Q: What does PBEsol+SOC give for Co<sub>2</sub>Al<sub>3</sub> (space group I4/mmm) (external pressure of 1.5 GPa)?
A: The magnetization M is 0.21 μB per atom.

Task: estimate the HISS result for Fe<sub>2</sub>Ir<sub>4</sub>Pt<sub>3</sub> (space group C2/m) (using the Fe<sub>2</sub>Ir<sub>4</sub>Ni<sub>3</sub> cell parameters).
Answer: magnetization M 0.94 μB per atom

Q: What does PBEsol give for MnCoFe<sub>2</sub> (space group P4/mmm) (+1.5% strain along [001], no Poisson relaxation)?
A: The magnetization M is 1.86 μB per atom.

Q: What does r2SCAN give for Ni<sub>4</sub>Ag<sub>3</sub> (space group I4/mmm)?
A: The magnetization M is 0.36 μB per atom.

Task: estimate the HSE06 result for CrTe<sub>2</sub> (space group Pnnm) (remark: not the ground state).
Answer: magnetization M 0.00 μB per atom
In experiments on CrTe2 (P-3m1), the saturation moment per atom is 0.5667 μB.

Q: What does HSE06 give for GdY3Al4O12 (space group Pm)?
A: The magnetization M is 0.35 μB per atom.

Task: estimate the LDA result for KFeSe<sub>2</sub> (space group C2/c).
Answer: magnetization M 0.00 μB per atom

Q: What does PBEsol give for MnPd<sub>11</sub> (space group Immm) ((001) in-plane biaxial strain of +0.8%) (remark: not the ground state)?
A: The magnetization M is 0.43 μB per atom.

Q: What does PBEsol+U give for Cu<sub>2</sub>NiO<sub>2</sub> (space group C2/c) (parallel magnetic moments)?
A: The magnetization M is 0.40 μB per atom.

Task: estimate the r2SCAN result for FePd<sub>8</sub>Cu<sub>2</sub> (space group C2/m).
Answer: magnetization M 0.51 μB per atom

Task: estimate the r2SCAN result for Sc<sub>2</sub>MnCuSn<sub>4</sub> (space group Amm2).
Answer: magnetization M 0.32 μB per atom

Q: What does HISS give for Fe<sub>3</sub>B (space group I-42m) ((001) in-plane biaxial strain of -3%)?
A: The magnetization M is 1.90 μB per atom.

Task: estimate the v2-sregTM result for MoNi<sub>9</sub>As<sub>2</sub> (space group P4/mmm) (using the MoNi<sub>9</sub>Sb<sub>2</sub> cell parameters).
Answer: magnetization M 0.22 μB per atom

Q: What does HSE06 give for ZrNi<sub>4</sub>Sb (space group F-43m)?
A: The magnetization M is 0.20 μB per atom.

Task: estimate the HSE06 result for TaNi<sub>4</sub> (space group R-3m).
Answer: magnetization M 0.62 μB per atom

Task: estimate the PBEsol result for CrO (space group P4<sub>2</sub>/mmc) ((001) in-plane biaxial strain of -1.6%).
Answer: magnetization M 0.00 μB per atom